| compound | symmetry | system | theory | volume [Å3/atom] | lab value |
|---|---|---|---|---|---|
| Fe₃CoNi₂ | P4/mmm | - | EAM (force field) | 11.4 | - |
| Sc2InGaN4 | R3m | - | PET-OMat-S (machine-learned potential) | 11.5 | - |
| cubic perovskite YAlO₃ | - | - | MS2 | 10.0 | YAlO3 (P63/mmc): volume 12.34 Å³/atom (diffraction) |
| Ti3SeS | Cmcm | - | PET-OMat-S (machine-learned potential) | 18.6 | - |
| Sc₂HfN₃ | I4/mmm | - | hybrid DFT (HSE06) | 11.3 | - |
| LiAuH₂ | R-3m | ε_[0001] = +1.5%, uniaxial | DFT (r2SCAN) | 10.7 | - |
| In₄GaAlP₂As₄ | P1 | - | SCAN+rVV10 | 25.1 | - |
| Ag₂ZnSiO₄ | I-42m | - | N12 | 12.7 | Ag2ZnSiO4 (Pc): volume 12.98 Å³/atom (diffraction) |